DFT results

IrMo2Nb [P42/mmc, tetragonal] was studied in DFT-HSE06, where its mean density of states in a window of roughly ±0.2 eV centred on E_F equals 0.929 states/eV per atom.
Within DFT-PBEsol, Pb2IrRhN2 [Pmmm] is found to have a mean density of states in a window of roughly ±0.2 eV centred on E_F of 0.356 states/eV per atom.
HfMoSi [P-62m] was studied in DFT-r2SCAN, where its mean density of states in a window of roughly ±0.2 eV centred on E_F equals 0.992 states/eV per atom.
As measured, In (I4/mmm) has a plasma energy of 10.9 eV (unrestricted Drude plus two-Lorentz fit). Within optB86b-vdW, face-centered tetragonal In is found to have a mean density of states in a window of roughly ±0.2 eV centred on E_F of 0.434 states/eV per atom, an avg. Fermi velocity v_F of 15.29 10⁵ m/s, a Drude plasma energy ħω_p averaged over directions of 10.25 eV, an in-plane Drude plasma frequency of 10.29 eV, a c-axis unscreened plasma energy of 10.17 eV and a bulk resistivity × MFP, directional mean of 7.426 10⁻¹⁶ Ω m².
InLuMg2Y2 [P-3m1, trigonal] (biaxially strained by +1.5% in the (0001) plane, cell otherwise fixed) was studied in DFT-HSE06, where its mean density of states in a window of roughly ±0.2 eV centred on E_F equals 0.573 states/eV per atom, its strain-induced change in total energy equals 5.185 meV/atom and its mean in-plane normal stress in the tension-positive convention equals 2.000 GPa.
S6SnTaZr [P3m1, trigonal] (P = 2 GPa) was studied in rVV10, where its mean density of states in a window of roughly ±0.2 eV centred on E_F equals 0.299 states/eV per atom.
Ti4Ru3Cu [Pmmm] was studied in DFT (LDA), where its mean density of states in a window of roughly ±0.2 eV centred on E_F equals 0.632 states/eV per atom.
SnTe [P63mc] was studied in r2SCAN+rVV10+SOC, where its mean density of states in a window of roughly ±0.2 eV centred on E_F equals 0.062 states/eV per atom.
Ga3InP2Sb2 [P3m1, trigonal] was studied in DFT-r2SCAN, where its mean density of states in a window of roughly ±0.2 eV centred on E_F equals 0.030 states/eV per atom.
Within rSCAN, Pd3Pt [Pm-3m, cubic] (lattice parameters set to PtNi3 values) is found to have a mean density of states in a window of roughly ±0.2 eV centred on E_F of 1.344 states/eV per atom and an avg. Fermi velocity v_F of 3.811 10⁵ m/s.
NiRh5 [P4/mmm, tetragonal] (-2% [001] uniaxial strain) was studied in AM05, where its mean density of states in a window of roughly ±0.2 eV centred on E_F equals 1.403 states/eV per atom, its strain-induced change in total energy equals 4.257 meV/atom and its uniaxial stress (tension positive) equals -5.356 GPa.
Au4Cu2Ni [I4/mmm, tetragonal] was studied in DFT-r2SCAN, where its mean density of states in a window of roughly ±0.2 eV centred on E_F equals 0.366 states/eV per atom.
AgAlF6Rb [C2, monoclinic] (lattice parameters set to RbAgGaF6 values) was studied in DFT-HSE06 (remark: doubtful: the average over energy may be far from the value at the Fermi level itself, and can even change the other way), where its mean density of states in a window of roughly ±0.2 eV centred on E_F equals 0.550 states/eV per atom.
Within SCAN+rVV10, GaIr3Lu2 [R-3m, rhombohedral] is found to have a mean density of states in a window of roughly ±0.2 eV centred on E_F of 0.572 states/eV per atom.
Within optB88-vdW, Au3Bi2Sn [I4/mmm, tetragonal] is found to have a mean density of states in a window of roughly ±0.2 eV centred on E_F of 0.487 states/eV per atom.
Within SCAN, TiIrRhIn [I-4m2] (+0.5% biaxial strain in the (001) plane) is found to have a mean density of states in a window of roughly ±0.2 eV centred on E_F of 0.279 states/eV per atom and an avg. Fermi velocity v_F of 6.540 10⁵ m/s.
In2Rh [Fm-3m, cubic] was studied in HSE12s, where its mean density of states in a window of roughly ±0.2 eV centred on E_F equals 0.413 states/eV per atom and its avg. Fermi velocity v_F equals 10.93 10⁵ m/s.
CoPt2Al4 [R-3m] was studied in DFT-r2SCAN, where its mean density of states in a window of roughly ±0.2 eV centred on E_F equals 0.150 states/eV per atom.
Within r2SCAN+SOC, Cu3AuInSn [P3m1] is found to have a mean density of states in a window of roughly ±0.2 eV centred on E_F of 0.318 states/eV per atom.
Within rev-vdW-DF2, AlIn2Ti3 [P4/mmm, tetragonal] is found to have a mean density of states in a window of roughly ±0.2 eV centred on E_F of 0.953 states/eV per atom.
AlInS2 [R-3m, rhombohedral] was studied in DFT-PBEsol, where its mean density of states in a window of roughly ±0.2 eV centred on E_F equals 0.096 states/eV per atom, its polycrystalline shear modulus in the Voigt-Reuss-Hill approximation equals 25.47 GPa, its Young's modulus (Voigt–Reuss–Hill average) equals 67.34 GPa, its c11 equals 118.6 GPa, its c12 equals 36.88 GPa and its c13 equals 34.11 GPa.
Within DFT (LDA), ScZr5 [P-62m, hexagonal] is found to have a mean density of states in a window of roughly ±0.2 eV centred on E_F of 0.774 states/eV per atom.
Within HISS, HfIr3 [Pm-3m, cubic] (strained +2.25% in shear between [001] and [110]) is found to have a mean density of states in a window of roughly ±0.2 eV centred on E_F of 0.412 states/eV per atom, an avg. Fermi velocity v_F of 6.638 10⁵ m/s, a strain-induced change in total energy of 6.035 meV/atom and a stress in shear of 5.639 GPa.
Within HSE12, C2Lu4SSe [P-6m2, hexagonal] (lattice parameters set to Sc4C2SSe values) is found to have a mean density of states in a window of roughly ±0.2 eV centred on E_F of 0.015 states/eV per atom.
MoNbCu3Al3 [P4mm] was studied in DFT-HSE06, where its mean density of states in a window of roughly ±0.2 eV centred on E_F equals 0.455 states/eV per atom.
Within LAK, RhTiZr2 [P4/mmm, tetragonal] is found to have a mean density of states in a window of roughly ±0.2 eV centred on E_F of 1.179 states/eV per atom and an avg. Fermi velocity v_F of 2.781 10⁵ m/s.
AsBiPSbTi4 [P2/m, monoclinic] (-3% equibiaxial strain in (001)) was studied in HISS+SOC, where its mean density of states in a window of roughly ±0.2 eV centred on E_F equals 0.386 states/eV per atom, its strain-induced change in total energy equals 20.39 meV/atom and its mean in-plane normal stress in the tension-positive convention equals -5.771 GPa.
BaMgYWO6 [Cm] was studied in vdW-DF-C09, where its mean density of states in a window of roughly ±0.2 eV centred on E_F equals 0.561 states/eV per atom.
Al5Mg [P-62m, hexagonal] was studied in HISS (remark: doubtful), where its mean density of states in a window of roughly ±0.2 eV centred on E_F equals 0.376 states/eV per atom.
Within DFT-HSE06, SrPt4In [F-43m] is found to have a mean density of states in a window of roughly ±0.2 eV centred on E_F of 0.287 states/eV per atom.
PtCuAl [Imm2] was studied in optB86b-vdW, where its mean density of states in a window of roughly ±0.2 eV centred on E_F equals 0.291 states/eV per atom and its avg. Fermi velocity v_F equals 9.229 10⁵ m/s.
Within DFT-HSE06, Au2CuSn [Pm, monoclinic] is found to have a mean density of states in a window of roughly ±0.2 eV centred on E_F of 0.271 states/eV per atom.